When Li3MgB4 (P-6m2) is calculated with r²SCAN with the coupling to phonons, the electronic specific heat coefficient γ calculated with r2SCAN is 6.84 mJ/(mol K²).
When orthorhombic TaRbB₂O₆ (#31) is calculated with r²SCAN, of the electrons alone, at long wavelengths, the RI is 1.757 and the birefringence is 0.022.
We ran DFT-HSE06 on Zn2SbI (Pna21) and found that its calculated E_g^dir is 2.03 eV.
When tetragonal PbPd₃ (#139) is calculated with DFT-r2SCAN, the α²F-weighted log-average phonon energy from r2SCAN is 9.6 meV and the twice the first moment of the Eliashberg function α²F(ω) is 27 meV².
When NbN (P-62m) is calculated with DFT-PBEsol, the formation energy is -1.3 eV per atom. In the lab, NbN (phase not stated) shows a formation enthalpy of -237.7 kJ/mol, or -1.232 eV/atom (298 K).
When cubic GaSrNaH₆ (#216) is calculated with DFT-HSE06, the calculated band-gap energy is 2.4 eV.
When monoclinic CuBSeS (#9) (temperature: 300, bands: hse06, carriers: holes, doping: 19) is calculated with derived from HSE06 and from r²SCAN's bands fitted to HSE06's (with spin-orbit coupling), the calculated E_g^SOC is 2.36 eV.
When CuH (P63mc) is calculated with DFT-r2SCAN, the mean atomic volume is 8 Å^3/atom. Experimentally, it has a volume of 8.36 Å³/atom (diffraction).
When monoclinic Na₂WO₄ (sodium tungstate) (#15) is calculated with DFT-HSE06, the calculated band-gap energy is 5.5 eV.
We ran r²SCAN+rVV10 on orthorhombic CsBr₂Cl (cesium dibromochloride) (#31) and found that its formation energy is -1.2 eV per atom.
We ran PET-OMat, quasi-harmonic to first order, on a structure that the potential relaxed and DFT didn't on cubic Ni₂Pa (#227) and found that its thermal expansion coefficient along the c axis at 300 K from a machine-learned potential is 16.6 10⁻⁶/K.
We ran DFT-HSE06 on orthorhombic TiNF (titanium nitride fluoride) (#74) and found that its calculated E_g^dir is 2.28 eV.